First-principles data

titanium germanide Ti3Ge (Pm-3m)
functional: r²SCAN
near-Fermi-level density of states (DOS, window half-width ≈ 0.2 eV): 1.078 states/eV per atom
mean carrier speed at the Fermi energy: 2.577 10⁵ m/s
direction-averaged Drude plasma frequency: 3.478 eV
direction-averaged resistivity scaling figure of merit (ρ_0λ): 13.54 10⁻¹⁶ Ω m²

chromium tungsten silicide CrW3Si8 (C222)
functional: HSE
remark: doubtful: the cell and its end members may not have kept one structure
ΔH_mix relative to CrSi2 (Fddd) and WSi2 (Fddd): 14.18 meV atom⁻¹

CuAu-ordered AlGaAs2
functional: HSE
calculated energy band gap: 1.9 eV

anatase (TiO2), +1% (100) biaxial strain
functional: GGA-PBEsol
calculated min. direct gap: 2.406 eV
lab value: unstrained TiO2 (anatase, I41/amd): smallest direct gap 3.98 eV (experiment quoted from earlier work)